Formula, Space group, Case, Functional, Remark, Result, lab value
tetragonal WPt3, "I4/mmm, #139", -, DFT (PBE), -, lattice parameter along the a axis 3.917 Å; c lattice constant 8.072 Å; theoretical density 20.62 g/cm^3; avg. NN distance rNN 2.770 Å, -
orthorhombic HfCo5NiGe6, "Cmm2, #35", +2.25% uniaxial strain along [100], DFT (PBEsol), -, lattice parameter along the a axis 5.116 Å; lattice constant b 8.560 Å; c lattice constant 7.668 Å; theoretical density 9.569 g/cm^3; avg. NN distance rNN 2.421 Å; minimum first-shell distance around Ge 2.388 Å, -
trigonal IrCo2, "P3m1, #156", at 6 GPa, DFT (PBE), -, lattice parameter along the a axis 2.624 Å; c lattice constant 12.18 Å; theoretical density 14.18 g/cm^3; avg. NN distance rNN 2.506 Å; minimum first-shell distance around Ir 2.568 Å; longest center-to-vertex distance in the Ir coordination polyhedron 2.624 Å, -
purple plague (AuAl2), Fm-3m, -1% uniaxial strain along [111], DFT (r2SCAN), -, lattice parameter along the a axis 6.001 Å; theoretical density 7.712 g/cm^3; avg. NN distance rNN 2.590 Å; minimum first-shell distance around Al 2.590 Å; longest center-to-vertex distance in the Al coordination polyhedron 2.602 Å; mean transverse normal strain 0.281 %, "unstrained AuAl2 (C1, Fm-3m): density = 7.5 g/cm³; unstrained AuAl2 (face-centred cubic, Fm-3m): a = 6 Å"
Re3B, Cmcm, -2.25% biaxial strain in the (001) plane, DFT (r2SCAN), -, lattice parameter along the a axis 2.835 Å; lattice constant b 9.141 Å; c lattice constant 7.469 Å; theoretical density 19.54 g/cm^3; avg. NN distance rNN 2.198 Å; minimum first-shell distance around Re 2.188 Å, "Re3B (Cmcm): a = 2.89, b = 9.313, c = 7.258 Å (diffraction, on the paper's own axes); unstrained Re3B (orthorhombic, Cmcm): density = 19.36 g/cm³ (theoretical density)"
gamma-Ge3N4, Fd-3m, -, DFT (PBEsol), -, lattice parameter along the a axis 8.248 Å; theoretical density 6.485 g/cm^3; avg. NN distance rNN 1.930 Å; minimum first-shell distance around N 1.904 Å; longest center-to-vertex distance in the N coordination polyhedron 1.996 Å, "a = 8.213 Å (powder, X-ray diffraction), density = 6.57 g/cm³ (γ, spinel)"
hexagonal TaMoSe4, "P-6m2, #187", +1.2% uniaxial strain along [1-100], PBE+D3(BJ), -, lattice parameter along the a axis 3.380 Å; c lattice constant 12.64 Å; theoretical density 7.931 g/cm^3; avg. NN distance rNN 2.560 Å; minimum first-shell distance around Se 2.541 Å; longest center-to-vertex distance in the Se coordination polyhedron 2.589 Å, -
Cd4SSe3, Cm, -, DFT (PBE), -, lattice parameter along the a axis 16.03 Å; lattice constant b 4.340 Å; c lattice constant 7.515 Å; theoretical density 5.167 g/cm^3; avg. NN distance rNN 2.630 Å; conventional unit-cell parameter β 118.0 °, -
CdPbO2, -, freestanding sheet, DFT (PBEsol), -, lattice parameter along the a axis 4.177 Å; avg. NN distance rNN 2.219 Å; z_max − z_min of the atomic positions 1.688 Å; minimum first-shell distance around Pb 2.354 Å; longest center-to-vertex distance in the Pb coordination polyhedron 2.354 Å, -
PtNi3Ge4, P4/mmm, at 5 GPa, DFT (PBEsol), -, lattice parameter along the a axis 2.932 Å; theoretical density 10.63 g/cm^3; avg. NN distance rNN 2.537 Å; minimum first-shell distance around Ge 2.499 Å; longest center-to-vertex distance in the Ge coordination polyhedron 3.402 Å; change in cell volume -2.993 %, -
rhombohedral BiFeO3, "R3c, #161", -, DFT (PBEsol), not the ground state, lattice parameter along the a axis 5.461 Å; c lattice constant 13.38 Å; theoretical density 9.021 g/cm^3; avg. NN distance rNN 2.030 Å, "a = 5.58, c = 13.857 Å (powder X-ray diffraction), density = 8.33 g/cm³ (rhombohedral R3c, powder, X-ray density, XRD Rietveld)"
Na4IrO4, I4/m, -, DFT (PBEsol), -, lattice parameter along the a axis 7.090 Å; c lattice constant 4.697 Å; theoretical density 4.897 g/cm^3; avg. NN distance rNN 2.084 Å; minimum first-shell distance around Na 2.295 Å; longest center-to-vertex distance in the Na coordination polyhedron 2.495 Å, "a = 7.184, c = 4.725 Å (tetragonal, 300 K, powder XRD)"
cubic Mg3Pd3As4, "P-43m, #215", -0.8% uniaxial strain along [111], DFT (PBEsol), -, lattice parameter along the a axis 5.926 Å; theoretical density 5.522 g/cm^3; avg. NN distance rNN 2.539 Å; minimum first-shell distance around Mg 2.762 Å; longest center-to-vertex distance in the Mg coordination polyhedron 2.971 Å; mean transverse normal strain 0.292 %, -
Fe5Co2PdNi2, P4/mmm, at 2 GPa, DFT (PBE), -, lattice parameter along the a axis 2.969 Å; c lattice constant 13.56 Å; theoretical density 8.627 g/cm^3; avg. NN distance rNN 2.477 Å; minimum first-shell distance around Pd 2.636 Å; longest center-to-vertex distance in the Pd coordination polyhedron 2.969 Å, -
orthorhombic ordered Sn0.25Si0.75O2, "Immm, #71", +1.5% biaxial strain in the (010) plane, DFT (PBEsol), -, lattice parameter along the a axis 5.741 Å; lattice constant b 6.022 Å; c lattice constant 6.345 Å; theoretical density 5.010 g/cm^3; avg. NN distance rNN 1.816 Å; minimum first-shell distance around Si 1.764 Å, -
monoclinic PdCu5Sn2, "Pm, #6", +1% uniaxial strain along [100], DFT (r2SCAN), -, lattice parameter along the a axis 4.821 Å; lattice constant b 4.373 Å; c lattice constant 5.485 Å; theoretical density 9.501 g/cm^3; avg. NN distance rNN 2.631 Å; minimum first-shell distance around Cu 2.576 Å, -
monoclinic Mg3CdZn2O6, "Cm, #8", -1.5% uniaxial strain along [010], DFT (PBEsol), -, lattice parameter along the a axis 17.42 Å; lattice constant b 3.258 Å; c lattice constant 5.273 Å; theoretical density 4.574 g/cm^3; avg. NN distance rNN 1.982 Å; minimum first-shell distance around Zn 1.960 Å, -
rhombohedral Zr6CN3, "R3, #146", -4.5% biaxial strain in the (0001) plane, DFT (r2SCAN), -, lattice parameter along the a axis 5.419 Å; c lattice constant 16.34 Å; theoretical density 7.207 g/cm^3; avg. NN distance rNN 2.239 Å; minimum first-shell distance around Zr 2.234 Å; longest center-to-vertex distance in the Zr coordination polyhedron 2.282 Å, -
tetragonal Mg4CBr4, "I4/mmm, #139", at 6 GPa, DFT (r2SCAN), -, lattice parameter along the a axis 4.629 Å; c lattice constant 15.30 Å; theoretical density 4.344 g/cm^3; avg. NN distance rNN 2.506 Å; minimum first-shell distance around Br 2.802 Å; longest center-to-vertex distance in the Br coordination polyhedron 2.809 Å, -
monoclinic Cr3CoO6, "Pc, #7", -, PBE+U, -, lattice parameter along the a axis 5.392 Å; lattice constant b 5.001 Å; c lattice constant 7.355 Å; conventional unit-cell parameter β 95.80 °, -
Rb2Pd3Se4, Fddd, +2% uniaxial strain along [010], DFT (PBEsol), -, lattice parameter along the a axis 6.282 Å; lattice constant b 11.30 Å; c lattice constant 26.89 Å; theoretical density 5.609 g/cm^3; avg. NN distance rNN 2.709 Å; minimum first-shell distance around Rb 3.606 Å, "Rb2Pd3Se4 (Fddd): a = 6.353, b = 11.076, c = 27.092 Å (powder X-ray diffraction, on the paper's own axes)"
trigonal ordered Ge0.25Si0.75O2, "P321, #150", -2% biaxial strain in the (0001) plane, DFT (PBEsol), -, lattice parameter along the a axis 4.965 Å; c lattice constant 17.72 Å; theoretical density 2.501 g/cm^3; avg. NN distance rNN 1.636 Å; minimum first-shell distance around O 1.618 Å; lattice strain Δd/d0 of the (0001) planes 0.541 %, -
2H-NbS2, "P63/mmc, #194", at 0.5 GPa, rev-vdW-DF2, -, lattice parameter along the a axis 3.319 Å; c lattice constant 12.05 Å; theoretical density 4.539 g/cm^3; avg. NN distance rNN 2.475 Å; mean distance between the niobium site and the 6 closest atoms 2.475 Å, "NbS2 (2H, P63/mmc) at ambient pressure: a = 3.31 Å; NbS2 (hexagonal, P63/mmc) at ambient pressure: density = 4.41 g/cm³"
tetragonal NaAlTe2, "I4/mcm, #140", -, DFT (PBEsol), -, lattice parameter along the a axis 8.126 Å; c lattice constant 6.780 Å; theoretical density 4.528 g/cm^3; avg. NN distance rNN 2.834 Å, a = 8.31 Å